First-principles data

Compound & Space group & System & expt. & Theory & Remark & Result \\
\hline
TaTiPtAl$_3$ & P6$_3$mc & - & - & DFT-r2SCAN & - & volume per atom 15.4 Å3/atom \\
USn2 & Cmmm & - & ordered moment = 1.56 μB (for U, 1.5 K, neutron powder diffraction) & TASK & - & near-Fermi-level density of states (DOS, window half-width ≈ 0.2 eV) 0.968 states/eV per atom; electron spin polarization in an energy window around E$_F$ 58.53 %; largest atomic spin magnetic moment 2.646 Bohr magnetons \\
CdI2-type HfS$_2$ & - & - & - & optB88-vdW & - & hole effective mass (harmonic mean over directions) 0.771 mₑ \\
ordered Ge$_{1.5}$Si$_{1.5}$N$_4$ & R3 & -1.5% (0001) biaxial strain & - & PET-MAD-S 1.6+D3(BJ) (machine-learned potential) & - & energy difference ΔE with respect to the unstrained lattice 8.305 meV/atom; mean in-plane stress σ$_∥$ (positive = tensile) -8.771 GPa \\
ScGa$_2$YN$_4$ & Pmm2 & - & - & PET-OMat-S (machine-learned potential) & without LO-TO splitting & top zone-centre optical mode 616 cm-1 \\
CuIr7 & Fm-3m & - & - & SevenNet-0 (machine-learned potential) & - & volume per atom 14.4 Å3/atom \\
Ni3Sb4 & C2/m & - & - & PET-OMat-S (machine-learned potential) & - & volume per atom 18.9 Å3/atom \\
MoW$_6$ & C2/m & at a pressure of 3 GPa & - & optB88-vdW & - & near-Fermi-level density of states (DOS, window half-width ≈ 0.2 eV) 0.507 states/eV per atom \\
GaVO$_4$ & Cmmm & cell parameters taken from GaTaO$_4$ & - & PET-OMat-S (machine-learned potential) & - & G$_{VRH}$ 71.86 GPa; VRH-averaged elastic modulus E 174.1 GPa; polycrystalline Poisson's ratio ν (Hill average) 0.211; longitudinal acoustic velocity (polycrystalline average) 6.594 km/s; S-wave velocity of the polycrystalline material 3.990 km/s; Debye temperature from elastic constants 584.8 K \\
Cu$_2$Nb$_2$O$_7$ & C2/m & - & - & DFT-PBEsol & - & magnetic moment per atom 0.18 μ_B/atom \\
Si$_4$CSn$_2$Ge & P1 & Cm-type order, 33% pairs of dissimilar atoms & - & optPBE-vdW & doubtful: it includes the strain energy of another functional's geometry & total energy minus that of the Cm configuration in which 100% of pairs are unlike 6.000 meV/atom \\
Ruddlesden–Popper Sr$_3$V$_2$O$_7$ & I4/mmm & at a pressure of 4.5 GPa & - & DFT (LDA) & - & magnetic moment per atom 0.00 μ_B/atom \\
HgGa$_2$O$_2$Se$_2$ & P1 & - & - & SevenNet-l3i5 (machine-learned potential) & - & G$_{VRH}$ 15.71 GPa; VRH-averaged elastic modulus E 42.11 GPa; polycrystalline Poisson's ratio ν (Hill average) 0.341; longitudinal acoustic velocity (polycrystalline average) 3.298 km/s; S-wave velocity of the polycrystalline material 1.622 km/s; Debye temperature from elastic constants 196.4 K \\
ordered LaCuAs$_{0.75}$P$_{0.25}$ & Imm2 & - & - & mTASK & - & near-Fermi-level density of states (DOS, window half-width ≈ 0.4 eV) 0.512 states/eV per atom \\
PdNi$_4$Cu$_4$In$_3$ & P3m1 & - & - & PET-OMat-S (machine-learned potential) & - & formation energy per atom -0.02 eV per atom \\
Sc$_4$SeTe$_2$ & R$\bar{3}$m & +1% (11$\bar{2}$0) biaxial strain & - & BEEF-vdW & - & calculated band-gap energy 0.00 eV \\
CdHg2S2Se & Cmc21 & at 1.5 GPa & - & PET-MAD-S 1.6 (machine-learned potential) & - & volume per atom 26.3 Å3/atom \\
ordered In$_{0.6}$Al$_{0.4}$P$_{0.2}$Sb$_{0.8}$ & C2 & +1.5% (001) biaxial strain & - & DFT-HSE06 & - & calculated minimum direct band gap 0.944 eV; hole effective mass (harmonic mean over directions) 0.130 mₑ; energy difference ΔE with respect to the unstrained lattice 3.995 meV/atom; mean in-plane stress σ$_∥$ (positive = tensile) 1.387 GPa \\
Mg$_2$BeZn$_2$Te$_5$ & I$\bar{4}$m2 & - & - & DFT-r2SCAN & - & hole effective mass (harmonic mean over directions) 0.374 mₑ \\
Ag2GeS2Te & Cmc21 & - & - & TPSSh & - & calculated minimum direct band gap 1.261 eV \\
Ga$_5$Al$_2$As$_5$Sb$_2$ & R3m & under uniaxial strain of +3% in the [0001] direction & - & DFT-r2SCAN & - & energy difference ΔE with respect to the unstrained lattice 8.329 meV/atom; uniaxial tensile stress (negative in compression) 3.637 GPa \\
Cd2Hg3S2Se3 & Cm & -3.6% biaxial strain in the (100) plane & - & DFT-r2SCAN & - & out-of-plane strain ε$_⊥$ for the (100) orientation 4.209 % \\
PbMn4Se2Te3 & I-4m2 & - & - & PET-OMat-S (machine-learned potential) & - & volume per atom 32.0 Å3/atom \\
Pt$_3$IrGe$_4$ & C2/m & - & - & DFT-PBEsol & - & formation energy per atom -0.37 eV per atom \\